DFT results

PET-MAD-S 1.6 (machine-learned potential) predicts that Al3 Cu1 Ir1 Mo3 [P3m1, No. 156] (-1% equibiaxial strain in (0001)) has an energy difference ΔE with respect to the unstrained lattice of 3.154 meV atom⁻¹ and an average of the two in-plane principal stresses (tension taken as positive) of -3.288 GPa.
HSE06@PBE predicts that In3AlN4 [Pm] has a calculated band gap of 1.24 eV.
r2SCAN predicts that In1 Rb1 S2 [I4/mcm, No. 140] has a cell volume per atom of 27.7 A^3/atom. As measured, In1 Rb1 S2 (C2/c) has a volume of 29.33 Å³/atom (diffraction).
PBE gives Al2 Ni1 Ti1 [I4/mmm, No. 139] (uniaxially strained by +4.5% along [001], zero transverse strain) a lowest Γ-point phonon frequency excluding acoustic modes (imaginary reported as negative) of 119.5 cm^-1.
PBE gives antifluorite potassium hexachloroplatinate [Fm-3m, No. 225] a calculated density of 3.219 g/cc, an average nearest-neighbor distance of 2.611 angstrom, a unit-cell edge length a of 10.01 angstrom and a mean first-shell distance at the Cl site of 2.345 angstrom. In experiments on K2PtCl6 (Fm-3m), the density is 3.499 g/cm³ and a = 9.75 Å (cubic).
PBE gives Al1 Co1 Ga1 Ru1 [P4mm, No. 99] an average DOS within approximately ±0.2 eV of the Fermi level of 0.600 states/eV per atom and an avg. Fermi velocity v$_F$ of 3.549 10⁵ m/s.
PBE predicts that Ag1 Al5 Se8 [F-43m, No. 216] (-4.5% equibiaxial strain in (001)) has a calculated band gap of 1.06 eV.
PBEsol gives InGa3O6 [Cm] a cell volume per atom of 11.5 A^3/atom.
r2SCAN+rVV10 predicts that Ga3 In1 Se4 [P3m1, No. 156] (-1% equibiaxial strain in (0001)) has a hole eff. mass (directional harmonic avg.) of 0.312 m_e, an energy difference ΔE with respect to the unstrained lattice of 1.825 meV atom⁻¹ and an average of the two in-plane principal stresses (tension taken as positive) of -1.169 GPa.
r2SCAN predicts that Al2 Ir1 Rh1 [P4/mmm, No. 123] has a cell volume per atom of 13.3 A^3/atom.
PBE gives Br1 Cl1 I4 Rb2 Sn1 [I4mm, No. 107] (remark: doubtful) a hole eff. mass (directional harmonic avg.) of 0.945 m_e.
PBEsol predicts that argutite (germanium dioxide) (-1.5% uniaxial strain parallel to [001]) has a unit-cell edge length a of 4.450 angstrom, a cell parameter along the c axis of 2.844 angstrom, a calculated density of 6.170 g/cc, an average nearest-neighbor distance of 1.873 angstrom, a shortest center-to-vertex distance in the O coordination polyhedron of 1.873 angstrom and a longest center-to-vertex distance in the O coordination polyhedron of 1.928 angstrom. Experiment gives unstrained GeO2 (tetragonal, P42/mnm) a = 4.4, c = 2.9 Å and a density of 6.3 g/cm³.